[r2SCAN] trigonal CuZnS₂ (copper zinc sulfide) (space group P3m1), biaxially strained by +3% in the (0001) plane: mean atomic volume = 19 Å3/atom
[non-SCC DFTB (tight binding)] monoclinic silicon dioxide (space group C2), +1.2% [100]/[010] shear strain: energy relative to the unstrained structure = 0.036 meV atom⁻¹, shear stress τ = 0.071 GPa
[r2SCAN+rVV10] hexagonal TaCoSe₂Te₂ (space group P6̄m2): formation energy from the elements = -0.5 eV per atom
[HSE06] trigonal Ag₂ScAlO₄ (silver scandium aluminum oxide) (space group P3̄m1): calculated E_gap = 2.9 eV
[PBEsol] monoclinic VTi₂CN₂ (space group C2/m), C2/m configuration: mean atomic volume = 9 Å3/atom
[PBE] Ta (space group Im-3m), +1% biaxial strain in the (001) plane: mean atomic volume = 18 Å3/atom; vs experiment: unstrained Ta (Im-3m): volume = 18.01 Å³/atom (diffraction)
[rev-vdW-DF2] trigonal MoHfS₂Te₂ (space group P3m1), biaxially strained by -0.8% in the (0001) plane: electronic DOS in a window of about ±0.2 eV centered on the Fermi energy = 0.430 states/eV per atom, energy relative to the unstrained structure = 1.417 meV atom⁻¹, ⟨σ∥⟩ (tension positive) = -1.066 GPa
[PBEsol] rhombohedral ordered Ca₀.₅Sr₀.₅FI (space group R3̄m): electron band mass = 0.77 m0
[PBE0@PBE] orthorhombic Ba₂YInSe₅ (barium yttrium indium selenide) (space group Cmc2₁): calculated E_gap = 2.7 eV; vs experiment: band gap = 2.31 eV (powder, diffuse reflectance)
[PBE] ordered W₀.₅Mo₀.₅Se₂, two-dimensional (2D) nanosheet, uniaxial strain of +1.5% in the sheet plane, transverse to the shortest primitive vector: energy relative to the unstrained structure = 2.377 meV atom⁻¹, in-plane uniaxial stress (+ tensile, − compressive) = 1.559 N/m
[r2SCAN] orthorhombic CoNi₃Si₈ (cobalt nickel silicide) (space group Pmmm), ε_biax = +1.5% in the (001) plane, all other strains zero (remark: doubtful): electronic DOS in a window of about ±0.4 eV centered on the Fermi energy = 0.179 states/eV per atom
[MACE-MPA-0 (machine-learned potential)] trigonal MgCu₅O₆ (magnesium copper oxide) (space group P3m1): second-order elastic constant C44 = 17.98 GPa, νH = 0.430, longitudinal wave speed cL in a polycrystal = 5.445 km/s, shear sound speed (polycrystalline) = 1.904 km/s, Debye temperature derived from elastic moduli = 283.9 K
[GFN1-xTB (tight binding)] zinc-blende GaAs (space group F-43m), +1% biaxial strain in the (110) plane: energy relative to the unstrained structure = 1.637 meV atom⁻¹, ⟨σ∥⟩ (tension positive) = 1.083 GPa
[LDA] BN (space group P-6m2), at 2 GPa: mean atomic volume = 8 Å3/atom; vs experiment: BN (F-43m) at ambient pressure: volume = 5.91 Å³/atom (diffraction)
[PBE] cubic Ca₃GeS (space group Pm3̄m): lattice parameter a = 5.261 angstrom, mass per unit volume = 2.565 g cm⁻³, avg. NN distance rNN = 2.848 angstrom
[PBEsol] orthorhombic PbHf₃Se₈ (lead hafnium selenide) (space group Cmmm), under uniaxial strain of -1.5% in the [010] direction: lattice parameter a = 8.964 angstrom, cell parameter along the b axis = 8.953 angstrom, c = 7.932 angstrom, mass per unit volume = 7.170 g cm⁻³, avg. NN distance rNN = 2.615 angstrom, shortest Hf–X distance (X in the first shell) = 2.574 angstrom
[PET-OMat-S (machine-learned potential)] orthorhombic Sn₂GeC₇ (space group Imm2): mean atomic volume = 12 Å3/atom
[PBEsol] tetragonal CdTl₂GeTe₄ (space group I4̄2m), under uniaxial strain of -2% in the [001] direction (remark: without LO-TO splitting): highest Γ-point phonon frequency = 213 cm^-1
[PET-MAD-S 1.6+D3(BJ) (machine-learned potential)] orthorhombic calcium fluoride (space group Pmc2₁): mean atomic volume = 14 Å3/atom; vs experiment: CaF2 (Fm-3m): volume = 13.59 Å³/atom (diffraction)
[PET-OMat-S (machine-learned potential)] rhombohedral V₂PtNiSi₂ (vanadium platinum nickel silicide) (space group R3m): bulk modulus B = 158 GPa
[MS2] cubic titania (space group Fm3̄m): orientationally averaged effective hole mass (harmonic average) = 0.576 m0; vs experiment: TiO2 (anatase, I41/amd): hole mass = 0.8 m_e
[LDA] ZnGeN2 (space group P-6m2), on the lattice of ZnSiN2: DOS at EF = 0.247 states/eV per atom
[r2SCAN] monoclinic W₃GeSi₅ (space group Cm), under uniaxial strain of -1.5% in the [010] direction: lattice parameter a = 12.09 angstrom, cell parameter along the b axis = 4.502 angstrom, c = 4.558 angstrom, mass per unit volume = 10.41 g cm⁻³, avg. NN distance rNN = 2.592 angstrom, shortest W–X distance (X in the first shell) = 2.591 angstrom
[PBE+U] cubic GdEuB₁₂ (gadolinium europium boride) (space group Fm3̄m): highest spin moment of any atom = 6.900 μB